Calculations on NaLi2IrH6 (P-3m1) with SG4 (remark: without LO-TO splitting) yield a highest optical phonon frequency at Γ of 2074 cm⁻¹.
With GGA-PBEsol, we obtain for PtAg3Cu4 (Pmm2) a volume per atom of 13.9 Å3/atom.
Calculations on Cl6 Si1 Sr1 (Fm3̄m) (in the BaSiCl₆ lattice) with TASK (remark: doubtful) yield a direction-averaged hole mass mh (harmonic mean) of 3.149 m0.
Calculations on Al2 Ca1 S4 (I4/m) with PET-MAD-S 1.6 (machine-learned potential) yield a ΔEf of -1.59 eV/atom.
Calculations on Hf1 Mg1 P2 Ti2 (I4mm) with GGA-PBEsol (remark: doubtful: the average over energy may be far from the value at the Fermi level itself, and can even change the other way) yield a N(E) within ~0.2 eV of EF of 0.922 states/eV per atom.
Calculations on ordered Ba₀.₅Sr₀.₅Nb₂O₆ (P2/m) (+2.4% biaxial strain in (100), no Poisson relaxation) with r²SCAN yield an electron band mass of 0.84 m0.
Calculations on Bi1 O6 Pb3 (R3̄) with SevenNet-l3i5 (machine-learned potential) yield a volume per atom of 16.6 Å3/atom.
Calculations on Al2 Mg1 O6 Si1 (R3̄) with GGA-PBEsol yield a volume per atom of 9.0 Å3/atom.
With optPBE-vdW, we obtain for C15 PuNi2 (Fd-3m) (remark: doubtful: the cell is unstable against strain in DFT) a bulk modulus K of 124 GPa.
With GGA-PBEsol, we obtain for O10 Sr4 Zr3 (I4/mmm) a direction-averaged hole mass mh (harmonic mean) of 1.343 m0.
Calculations on At2 Zn1 (I4̄2d) with r2SCAN+rVV10 yield an electron band mass of 0.23 m0.
With PET-MAD-S 1.6+D3(BJ) (machine-learned potential), we obtain for C₁₁H₇N (P2₁) ((001) biaxial strain, ε = +0.75%) a volume per atom of 10.2 Å3/atom. Measurements on unstrained C11H7N (P21) find a volume of 10.20 Å³/atom (100 K, diffraction).
Calculations on Ca2 Ge2 Ni1 (C2/m) with GGA-PBEsol yield a N(E) within ~0.2 eV of EF of 0.506 states/eV per atom.
Calculations on Co2 Fe1 Sn1 (P4/mmm) ((001) biaxial strain, ε = -1.6%) with r²SCAN yield a magnetization M of 1.47 μB/atom. In experiments on Co2 Fe1 Sn1 (Fm-3m), the saturation moment per atom is 1.295 μB (film, 5 K, magnetometry).
Calculations on Cu3Au-type PdCu₃ (-2% [001] uniaxial strain) with GGA-PBEsol yield a volume per atom of 12.2 Å3/atom. When unstrained PdCu3 (Pm-3m) is measured, the volume is 12.56 Å³/atom (diffraction).
With HSE06, we obtain for Cs4 Ir1 S4 (C2/m) (+3% [100] uniaxial strain) (remark: not the ground state) a magnetization M of 0.33 μB/atom.
With HSE06, we obtain for Hg2 Se1 Te5 Zn4 (P3m1) a theoretical energy gap of 0.59 eV.
Calculations on Mo2 N2 Si1 V1 (P4mm) with r²SCAN yield a N(E) within ~0.2 eV of EF of 0.564 states/eV per atom.
Calculations on C1 Hf1 N3 V3 (P4/mmm) with v2-sregTM yield a N(E) within ~0.2 eV of EF of 0.736 states/eV per atom, a spin polarisation near the Fermi level of 31.08 % and a maximum site-projected spin moment of 0.758 Bohr magnetons.
Calculations on Pb2 U1 (Cmmm) with PET-OMat-S (machine-learned potential) yield a G_Hill of 23.72 GPa, a modulus of elasticity (Hill average) of 61.79 GPa, an isotropic Poisson ratio (VRH) of 0.303, a longitudinal sound speed in the polycrystalline material of 2.559 km s⁻¹, a polycrystalline shear wave velocity of 1.362 km s⁻¹ and a Debye temperature from elastic wave velocities of 148.8 K.
Calculations on C₅H₆N₂O₅ (P1̄) (pressure: 6 GPa) with HSE06+D3 yield a density of 2.192 g cm⁻³, a mean nearest-neighbour (NN) spacing of 1.114 Å, a minimum first-shell distance around C of 1.072 Å, a first-shell C bond distance (max.) of 1.480 Å and a relative volume change of -19.86 %.
With HSE06, we obtain for Fe1 O4 Rh1 (I4₁md) a volume per atom of 9.4 Å3/atom.
With LDA, we obtain for Co1 Nb1 Se2 (P4̄m2) ((001) biaxial strain, ε = +1.2%) a N(E) within ~0.2 eV of EF of 0.805 states/eV per atom, a mean carrier speed at the Fermi energy of 1.593 10⁵ m/s, a spin polarisation near the Fermi level of 2.34 %, a maximum site-projected spin moment of 0.165 Bohr magnetons, a strain energy per atom of 2.867 meV per atom and an average of the two in-plane principal stresses (tension taken as positive) of 1.935 GPa.
Calculations on Cd1 Li2 Te2 (P2₁/m) (pressure: 1.5 GPa) with vdW-DF3-opt1 yield a direction-averaged hole mass mh (harmonic mean) of 0.370 m0.